Simulation summary

HSE06+D3 predicts that C18H10Cl2 in P-1 (at 1 GPa) has a calculated energy band gap of 1.7 eV. Stillinger-Weber (force field) predicts that ordered ZnS0.5Se0.25Te0.25 in P3m1 has an isotropic shear modulus μ (Hill approximation) of 36.56 GPa, a polycrystalline Young's modulus (Hill) of 97.40 GPa, an elastic tensor component C11 of 166.7 GPa, an elastic tensor component C12 of 83.36 GPa, an elastic tensor component C13 of 62.37 GPa and an elastic tensor component C33 of 131.5 GPa. PET-OMat-S (machine-learned potential) predicts that La3CuTiSe7 in P6_3 has a lowest zone-centre optic mode frequency (negative when imaginary) of 44.73 cm⁻¹. PBEsol gives TaNiGe in P-62m (remark: doubtful: two programs disagree under PBEsol) a k at 589 nm of 2.531. optB88-vdW predicts that hafnium germanate in I4_1/a (+2.4% biaxial strain in the (110) plane) has a calculated energy band gap of 4.1 eV. MACE-MPA-0 (machine-learned potential) predicts that Na3Ag3Bi2 in R-3m has a ΔE_f of -0.2 eV per atom. evGW0@r2SCAN gives Rb3K2AuSb2 in R-3m a calculated min. direct gap of 2.230 eV. PBEsol+D3 predicts that γ-GaSe in R3m (+2.4% uniaxial strain along [1-100]) has a calculated min. direct gap of 0.695 eV. In the lab, unstrained GaSe (R3m) shows a band gap of 2.1 eV (Photoluminescence). SevenNet-l3i5 (machine-learned potential) predicts that Ca2TiO3F2 in P4/nmm has a cell volume per atom of 13 Å³ per atom. TASK gives BaLa2Nb2O9 in I4/mmm a median energy of optical excitations of 9.095 eV. revTPSS gives Li2RuBr6 in R-3 a magnetic moment per atom of 0.2 μ_B/atom. HSE06 gives potassium hexafluoropalladate(IV) in Fm-3m a calculated min. direct gap of 4.640 eV, an isotropic shear modulus μ (Hill approximation) of 9.09 GPa, a polycrystalline Young's modulus (Hill) of 23.55 GPa, an elastic tensor component C11 of 31.68 GPa, an elastic tensor component C12 of 12.93 GPa and an elastic tensor component C44 of 8.91 GPa. LDA predicts that CaCuO2 in Cmmm (-3% biaxial strain in the (010) plane) has a calculated energy band gap of 0.0 eV. When unstrained CaCuO2 (P4/mmm) is measured, the band gap is 1.5 eV. r2SCAN gives HfWV2Si4 in Pmm2 (remark: without LO-TO splitting) a maximum zone-center phonon frequency (no LO-TO splitting) of 428 cm⁻¹. PBEsol gives gallium bismide in I4/m a cell volume per atom of 25 Å³ per atom. PET-OMat-S (machine-learned potential) gives YSc2GaN4 in Cm an incompressibility of 162 GPa.